Computed values

compound	space group	case	theory	remark	result	experimental value
Al3 In3 P4 Sb2	P1, No. 1	neutral O interstitial defect (O(i)), 24-atom supercell	HSE06	-	theoretical largest spacing between adjacent energy levels near the Fermi level 0.813 eV; theoretical HOMO-LUMO energy gap ΔEHL 0.813 eV	-
lanthanum scandium aluminum oxide La2ScAlO6	P21/c, No. 14	Hg substitutional on Al (Hg(Al)), 1 out of 4	r²SCAN+rVV10	-	theoretical largest spacing between adjacent energy levels near the Fermi level 3.279 eV; theoretical HOMO-LUMO energy gap ΔEHL 0.153 eV	-
Tl2Sn2S3	C2/c	In substituting for Sn, 1 in 8	RS-DDH	-	theoretical largest spacing between adjacent energy levels near the Fermi level 0.736 eV; theoretical HOMO-LUMO energy gap ΔEHL 0.736 eV; total spin magnetic moment of the cell 1 μB; maximum site-projected spin moment 0.185 μB	-
Al1 As4 B1 In2	Amm2, No. 38	Ge substitutional on B (Ge(B)), 1 out of 4	HSE06	-	theoretical largest spacing between adjacent energy levels near the Fermi level 0.343 eV; theoretical HOMO-LUMO energy gap ΔEHL 0.000 eV	-
Cs2LiCrI6	P-3m1	neutral I interstitial, 30-atom cell	HSE06	-	theoretical largest spacing between adjacent energy levels near the Fermi level 1.512 eV; theoretical HOMO-LUMO energy gap ΔEHL 1.056 eV; total spin magnetic moment of the cell 10 μB; maximum site-projected spin moment 3.306 μB	-
LN-type zinc tin trioxide	-	-	GW (G0W0@r²SCAN)	-	theoretical largest spacing between adjacent energy levels near the Fermi level 3.321 eV; theoretical HOMO-LUMO energy gap ΔEHL 3.321 eV	band gap = 3.4 eV
scandium aluminum nitride ScAl5N6	P31m, No. 157	-	CAM-B3LYP	-	theoretical largest spacing between adjacent energy levels near the Fermi level 8.444 eV; theoretical HOMO-LUMO energy gap ΔEHL 8.444 eV	-
barium carbonate	Ama2, No. 40	K substitutional on Ba (K(Ba)), 25% K-doped	PBEsol+D3(BJ)	-	theoretical largest spacing between adjacent energy levels near the Fermi level 4.563 eV; theoretical HOMO-LUMO energy gap ΔEHL 0.000 eV	-
barium ruthenium indium oxide Ba2RuInO6	Fm-3m, No. 225	Cl substitutional on O (Cl(O)), 1 out of 18	B1WC	not the ground state; doubtful	theoretical largest spacing between adjacent energy levels near the Fermi level 1.069 eV	-
CaCu2SiS4	I-42m	Co substituting for Cu, 1 in 8	HSE06	doubtful	theoretical largest spacing between adjacent energy levels near the Fermi level 2.058 eV	-
rhombohedral perovskite lanthanum gallium oxide	-	Al substitutional on Ga (Al(Ga)), 1 out of 8	vdW-DF-cx	-	theoretical largest spacing between adjacent energy levels near the Fermi level 3.876 eV; theoretical HOMO-LUMO energy gap ΔEHL 3.876 eV	undoped LaGaO3 (Pnma): band gap = 4.4 eV
strontium lanthanum silver selenide SrLaAgSe3	C2/m, No. 12	Y substitutional on La (Y(La)), 1 out of 6	HSE06	-	theoretical largest spacing between adjacent energy levels near the Fermi level 1.722 eV; theoretical HOMO-LUMO energy gap ΔEHL 1.722 eV	-
yttrium scandium aluminum nitride Y3Sc4AlN8	P2, No. 3	neutral N vacancy (V(N)) (next to 1 Al, 4 Sc and 1 Y), 32-atom supercell	mBJ	-	theoretical largest spacing between adjacent energy levels near the Fermi level 0.481 eV; theoretical HOMO-LUMO energy gap ΔEHL 0.000 eV	-
Gd1 Ge2 Mn1 O7	Cmme, No. 67	Se substitutional on O (Se(O)) (next to 2 Ge), 1 out of 28	PBEsol	-	theoretical largest spacing between adjacent energy levels near the Fermi level 0.581 eV; theoretical HOMO-LUMO energy gap ΔEHL 0.163 eV	-
wurtzite-stannite CZGeS	-	Fe substitutional on Cu (Fe(Cu)), 1 out of 8	r2SCAN	-	theoretical largest spacing between adjacent energy levels near the Fermi level 0.232 eV; theoretical HOMO-LUMO energy gap ΔEHL 0.232 eV	undoped Cu2ZnGeS4 (wurtz-stannite, Pmn21): band gap = 2.14 eV (indirect, E parallel to b, extrapolated to 0 K, polarised optical absorption)
Ga2Al4AsSb5	C2	-	DD-RSH-CAM	-	theoretical largest spacing between adjacent energy levels near the Fermi level 1.395 eV; theoretical HOMO-LUMO energy gap ΔEHL 1.395 eV	-
AlSeI	C2/m	S substituting for I, 1 in 12	HSE06+D3(BJ)	doubtful: the run may have ended in a false, metastable or unconverged electronic or spin state	theoretical largest spacing between adjacent energy levels near the Fermi level 1.805 eV; total spin magnetic moment of the cell 0.980 μB; maximum site-projected spin moment 0.295 μB	-
Al5 As3 Ga1 Sb3	Pm, No. 6	neutral As-on-Al antisite (As(Al)) (site 3 of 5), 48-atom supercell	DSH	-	theoretical largest spacing between adjacent energy levels near the Fermi level 1.055 eV; theoretical HOMO-LUMO energy gap ΔEHL 1.055 eV	-
Cd1 Pb5 Se3 Te3	P3m1, No. 156	neutral Se-on-Te antisite (Se(Te)) (site 1 of 3), 36-atom supercell	HISS+SOC	-	theoretical largest spacing between adjacent energy levels near the Fermi level 0.455 eV; theoretical HOMO-LUMO energy gap ΔEHL 0.455 eV	-
Cu2ZnSnS4	I-42m	-	WC	doubtful	theoretical largest spacing between adjacent energy levels near the Fermi level 0.201 eV	-
ordered In0.25Ga0.75As	Pm, No. 6	Hg substitutional on Ga (Hg(Ga)) (site 1 of 3), 1 out of 12	EV93	-	theoretical largest spacing between adjacent energy levels near the Fermi level 0.414 eV; theoretical HOMO-LUMO energy gap ΔEHL 0.000 eV	In0.25Ga0.75As (alloy, F-43m): band gap = 1.18 eV (film, strained on GaAs, optical measurement)
As2 B4 P1 Sb1	R3m, No. 160	-	HSE06	-	theoretical largest spacing between adjacent energy levels near the Fermi level 1.169 eV; theoretical HOMO-LUMO energy gap ΔEHL 1.169 eV	-
As2 Ba4 Cl1 I1	P2/m, No. 10	Se substitutional on Cl (Se(Cl)), 1 out of 4	HSE12s	-	theoretical largest spacing between adjacent energy levels near the Fermi level 1.094 eV; theoretical HOMO-LUMO energy gap ΔEHL 0.499 eV; total spin magnetic moment of the cell 1 μB; maximum site-projected spin moment 0.514 μB	-
lanthanum orthoniobate	P2/c, No. 13	-	DD-RSH-CAM	-	theoretical largest spacing between adjacent energy levels near the Fermi level 6.123 eV; theoretical HOMO-LUMO energy gap ΔEHL 6.123 eV	LaNbO4 (monoclinic fergusonite, C2/c): band gap = 4.35 eV (powder, UV-vis diffuse reflectance)
discandium trisulfide	C2/c, No. 15	P substitutional on S (P(S)) (site 1 of 2), 1 out of 30	r2SCAN	-	theoretical largest spacing between adjacent energy levels near the Fermi level 0.980 eV; theoretical HOMO-LUMO energy gap ΔEHL 0.980 eV	undoped Sc2S3 (Fddd): band gap = 2.53 eV (powder, diffuse reflection spectroscopy)
rhombohedral BiAlO3	R3c	P substituting for Al, 25% P	HSE06	-	theoretical largest spacing between adjacent energy levels near the Fermi level 3.774 eV; theoretical HOMO-LUMO energy gap ΔEHL 3.774 eV	-
wolframite-type scandium orthoniobate	P2/c, No. 13	Gd substitutional on Sc (Gd(Sc)), 1 out of 4	HSE06	-	theoretical largest spacing between adjacent energy levels near the Fermi level 5.141 eV; theoretical HOMO-LUMO energy gap ΔEHL 5.141 eV; total spin magnetic moment of the cell 7 μB; maximum site-projected spin moment 6.837 μB	undoped ScNbO4 (monoclinic wolframite-type, P2/c): band gap = 4.8 eV (powder, UV-vis diffuse reflectance)
lithium tantalum oxide Li7TaO6	R3, No. 146	S substitutional on O (S(O)) (6-fold site), 1 out of 24	HSE12+SOC	-	theoretical largest spacing between adjacent energy levels near the Fermi level 5.544 eV; theoretical HOMO-LUMO energy gap ΔEHL 5.544 eV	-
sodium thallium sulfide NaTlS3	Cm, No. 8	-	r²SCAN0	-	theoretical largest spacing between adjacent energy levels near the Fermi level 2.861 eV; theoretical HOMO-LUMO energy gap ΔEHL 2.861 eV	-
CdZn4Se2Te3	Cm	Sb substituting for Te (next to 3 Cd and 1 Zn), 1 in 9	HSE06	-	theoretical largest spacing between adjacent energy levels near the Fermi level 0.519 eV; theoretical HOMO-LUMO energy gap ΔEHL 0.000 eV	-
magnesium cadmium tin oxide Mg3CdSn2O6	Pm, No. 6	-	mBJ	-	theoretical largest spacing between adjacent energy levels near the Fermi level 2.109 eV; theoretical HOMO-LUMO energy gap ΔEHL 2.109 eV	-
Cl2 Cr1 F1	Immm, No. 71	Se substitutional on Cl (Se(Cl)), 1 out of 16	DD-RSH-CAM	-	theoretical largest spacing between adjacent energy levels near the Fermi level 3.453 eV; theoretical HOMO-LUMO energy gap ΔEHL 3.453 eV; total spin magnetic moment of the cell 1 μB; maximum site-projected spin moment 2.692 μB	-